Simulation summary

compound & space group & case & measured & functional & remark & mean atomic volume [Å³ per atom] \\
\hline
BaInGa$_{3}$ & I-4m2, #119 & - & - & PET-MAD-S 1.6 (machine-learned potential) & - & 24.2 \\
TiTa$_{2}$SiC$_{4}$ & P3m1, #156 & - & - & r2SCAN & - & 12.9 \\
Sc3InN4 & Pm-3m & at 6 GPa & - & PET-OMat-S (machine-learned potential) & - & 11.6 \\
AgInTe$_{2}$ & P-4m2, #115 & - & AgInTe2 (I-42d): volume = 33.02 Å³/atom (diffraction) & PET-OMAD-S (machine-learned potential) & - & 33.1 \\
Zr$_{4}$W & I4/m, #87 & - & - & HSEsol & - & 21.1 \\
ordered HgSe$_{0.4}$Te$_{0.6}$ & R3m, #160 & - & - & Stillinger-Weber (force field) & - & 31.4 \\
Cs$_{3}$Cu$_{3}$As$_{2}$ & R-3m, #166 & - & - & r2SCAN+rVV10 & - & 29.4 \\
beta-Si$_{3}$N$_{4}$ & - & [11-20] axis strained uniaxially by -1.5% & unstrained Si3N4 (P63/m): volume = 10.39 Å³/atom (200 K, diffraction) & PBEsol & - & 10.4 \\
O & Cmcm, #63 & - & - & optB88-vdW & - & 11.6 \\
SrMgGa$_{2}$ & Fm-3m, #225 & - & - & sX-LDA & - & 22.9 \\
Sn3Pb5 & P-43m & - & - & MS1 & - & 38.9 \\
NaHTe & P2$_{1}$/m, #11 & - & - & r2SCAN50+SOC & - & 23.8 \\
MnCo2Ga3 & P4/mmm & -3.6% biaxial strain in the (110) plane & - & HSE06 & doubtful: the cell isn't fully relaxed & 12.2 \\
ordered Hf$_{0.75}$Ti$_{0.25}$C & Cmmm, #65 & - & - & MACE-MPA-0 (machine-learned potential) & - & 12.1 \\
Ag$_{2}$CdGeTe$_{4}$ & I-4, #82 & - & - & PBEsol & - & 31.2 \\
Nb8Al & Fmmm & - & - & HSE06 & - & 17.6 \\
In$_{2}$Ge$_{2}$S$_{7}$ & Fd-3m, #227 & - & - & r2SCAN & - & 20.5 \\
Nb$_{3}$Se$_{2}$ & R-3m, #166 & - & - & LDA & - & 17.7 \\
Li2Ba2ZrS5 & C2/m & - & - & PET-OMat-S (machine-learned potential) & - & 23.8 \\
TiIrPt$_{2}$ & P4/mmm, #123 & - & - & PBEsol & - & 14.5 \\
BaMg$_{4}$Sn$_{2}$Si & P4/mmm, #123 & - & - & r2SCAN & - & 26.3 \\
Y$_{6}$SnSiC$_{2}$ & Fm-3m, #225 & - & - & WC & - & 22.0 \\
Au$_{2}$AlGaSSe$_{3}$ & P1, #1 & - & - & PBEsol & - & 22.7 \\
CdSe & P3121 & - & CdSe (P63mc): volume = 28.05 Å³/atom (diffraction) & LDA & doubtful & 21.9 \\
Pd$_{2}$Cd$_{5}$Au & Cmmm, #65 & - & - & vdW-DF3-opt1 & - & 17.8 \\
CaYCdAg & F-43m, #216 & - & - & rev-vdW-DF2 & - & 25.3 \\
Al2In2PAs3 & C2/m & - & - & PBEsol & - & 19.7 \\
MoAs2 & P-6m2 & - & MoAs2 (C2): volume = 16.77 Å³/atom (diffraction) & r2SCAN & - & 19.0 \\
MgCdZnS$_{3}$ & R3m, #160 & - & - & AM05 & - & 22.4 \\
MoNi$_{3}$ & Pmmn, #59 & - & volume = 11.90 Å³/atom (diffraction) & LDA & - & 11.1 \\
TiAlC & P4/nmm & - & - & PET-MAD-S 1.6 (machine-learned potential) & - & 12.1 \\
ramsdellite TiO2 & Pnma & at 10 GPa & TiO2 (Pnma) at ambient pressure: volume = 11.43 Å³/atom (diffraction) & r2SCAN+rVV10 & - & 10.1 \\